Computed values

PBE predicts that Hf1 Mo1 N2 (space group P4/mmm) has a ΔH_f of -0.9 eV per atom.

r²SCAN predicts that Co1 W2 (space group Fmmm) (remark: doubtful: it includes the strain energy of another functional's geometry) has a ΔH_f of 0.2 eV per atom.

LDA predicts that CrMnO4 (space group Cmmm) (remark: doubtful: it includes the strain energy of another functional's geometry) has a ΔH_f of -2.2 eV per atom.

SevenNet-l3i5 (machine-learned potential) predicts that 51R-SiC has a ΔH_f of -0.3 eV per atom. Experimentally, SiC (F-43m) has a formation enthalpy of -73.1 kJ/mol (give or take 0.033, at 298 K).

LDA gives Ba2 O6 Sn1 Zr1 (space group P4/mmm) (remark: doubtful: it includes the strain energy of another functional's geometry) a ΔH_f of -3.1 eV per atom.

MACE-MPA-0 (machine-learned potential) gives Co3 Ni1 Te4 (space group P2/m) a ΔH_f of -0.1 eV per atom.

r²SCAN+rVV10 gives VPt2Se6 (space group P-3m1) (remark: doubtful: it includes the strain energy of another functional's geometry) a ΔH_f of -0.6 eV per atom.

PBEsol predicts that La1 Li1 O6 Ru2 (space group Imm2) (remark: doubtful) has a ΔH_f of -1.8 eV per atom.